r²SCAN gives cubic Nb₁₂Sn₂GeSb in Fm3̄ a mass per unit volume of 8.81 g/cm³, an E_coh of 5.92 eV atom⁻¹ and a density of states at the Fermi level of 1.054 per eV per atom.
r²SCAN predicts that AlHO in Cmmm has a modulus of rigidity (G) of 96 GPa and an elastic modulus of 233 GPa.
r²SCAN+U predicts that monoclinic Ni₁₇O₂₄ in P2/m has a largest site-resolved magnetic moment of 1.66 μ_B, a magnetisation μ_0M of 0.00 T and a magnetic energy difference ΔE = E_other − E_FM (lowest-energy other order) of -86 meV per magnetic atom.
r²SCAN+rVV10, from the Fermi surface gives monoclinic Sc₁₅Os₅C₁₉ in Cm a mean intraband plasma frequency of 1.63 eV.
r²SCAN+rVV10 gives triclinic NaAuGa₂Te₄ in P1 a mass per unit volume of 5.87 g/cm³ and an E_coh of 3.06 eV atom⁻¹.
r²SCAN gives VNiH3 in Cmcm (no spin) a formation energy from the elements of -0.09 eV atom⁻¹.
r²SCAN+rVV10 gives cubic Sc₂IrIn in Fm3̄m a mass per unit volume of 8.74 g/cm³, a formation energy ΔE_cp relative to the most competing phases of 114 meV per atom, an E_coh of 5.39 eV atom⁻¹ and a density of states at the Fermi level of 0.48 per eV per atom.
r²SCAN with the gap of G₀W₀@r²SCAN, with independent particles gives orthorhombic ZnSnN₂ in Pna2₁ (gap: G0W0, wavelength: 193, period: 100, width: 30, height: 150) a thin-film refractive index (n) at λ = 193 nm of 2.39 and an optical constant k of the film at 193 nm of 1.02.
r²SCAN gives a (112)-oriented tetragonal Ti₂TaGaH surface in P4/mmm a specific surface energy of 2.12 J/m².
Boltzmann equation in PET-MAD, on a structure that the potential relaxed and DFT didn't gives monoclinic GeO₂ in P2/m (temperature: 300) an average κ_L at 300 K (MLIP, BTE) of 27.69 W/m·K, a lattice thermal conductivity (LTC) along the highest-LTC direction, MLFF-based BTE, 300 K of 44.32 W/m·K, a smallest principal value of the MLIP-based BTE lattice thermal conductivity tensor at 300 K of 17.21 W/m·K, a lattice thermal conductivity anisotropy ratio κ_max/κ_min at 300 K (BTE, machine-learned potential) of 2.58, a Tr(κ_L)/3 of the isotope-pure crystal at 300 K from the phonon Boltzmann equation with an ML interatomic potential of 28.98 W/m·K and a mean relative phonon linewidth at 300 K (BTE, machine-learning potential) of 0.88 %. Measurements on GeO2 (P42/mnm) find a thermal conductivity of 52.9 W/(m K) (film, 1100 nm, along c, 300 K, time-domain thermoreflectance).
HSE06 predicts that monoclinic K₃Bi₃Ti₄V₂O₁₈ in P2 has a computed VBM–CBM gap of 3.38 eV.
HSE06 predicts that orthorhombic Be₂Ge₅N₈ in Pnma has a computed VBM–CBM gap of 3.95 eV.